DFT results

| Formula | Symmetry | System | Functional | Calculated direct band gap [eV] | measured |
|---|---|---|---|---|---|
| Sr2Br3I | P-6m2 | +2.25% biaxial strain in the (10-10) plane, other dimensions held | HSE06@PBE | 3.982 | - |
| spinel Y2CdS4 | Fd-3m | +0.5% biaxial strain in the (001) plane | r²SCAN | 1.566 | - |
| TiPtSi | F-43m, No. 216 | - | GW (G₀W₀@PBEsol) | 2.278 | - |
| MoCrO<sub>6</sub> | Amm2, No. 38 | (001) in-plane biaxial strain of +3.6% | PBE0 | 3.858 | - |
| ZnSnO2 | P4mm | - | HSE06@PBE | 2.428 | - |
| CsNaPb<sub>2</sub>F<sub>6</sub> | R3, No. 146 | - | LAK | 4.749 | - |
| YScO3 | P63/mmc | -0.8% uniaxial strain along [1-100] | PBEsol | 3.164 | - |
| Ga<sub>6</sub>PAs<sub>5</sub> | P3m1, No. 156 | - | r²SCAN | 1.109 | - |
| Li<sub>4</sub>BaSe<sub>2</sub>I<sub>2</sub> | P4/mmm, No. 123 | - | PBEsol | 1.342 | - |
| HfSnSi2O8 | Pm | +3% biaxial strain in the (001) plane | AM05 | 2.050 | - |
| ordered Mg<sub>0.5</sub>Zn<sub>0.5</sub>O | P4mm, No. 99 | uniaxially strained by +0.75% along [001] | r²SCAN | 3.621 | Mg0.5Zn0.5O (alloy, P63mc): band gap = 4.5 eV (film) |
| SnSiO4 | P-421m | - | r2SCANh | 3.382 | - |
| B2PSb | R3m | at 8 GPa | PBEsol | 1.787 | - |
| NaInTe<sub>2</sub> | I4/mcm, No. 140 | external pressure of 2 GPa | HSE06@PBE | 1.446 | - |
| zirconia (ZrO<sub>2</sub>) | Pca2<sub>1</sub>, No. 29 | uniaxially strained by +1.5% along [001] | PBE0@PBE | 6.694 | unstrained ZrO2 (monoclinic, P21/c): smallest direct gap = 5.3 eV (electron energy loss spectroscopy) |
| LaYGa<sub>2</sub>O<sub>6</sub> | P4/mmm, No. 123 | - | HSE06@PBE | 5.264 | - |